When AuSCl [P-1] is calculated with optPBE-vdW, the volume is 25.3 Å³ per atom. When Al6PSb5 [P3m1] is calculated with PET-MAD-S 1.6 (machine-learned potential), the volume is 28.0 Å³ per atom. When Heusler SnPd2Sc is calculated with r2SCAN, the volume is 17.5 Å³ per atom. Experiment gives SnPd2Sc (Fm-3m) a volume of 17.19 Å³/atom (diffraction). We ran LDA on Ge4S2SeTe [Cm] and found that its volume is 21.5 Å³ per atom.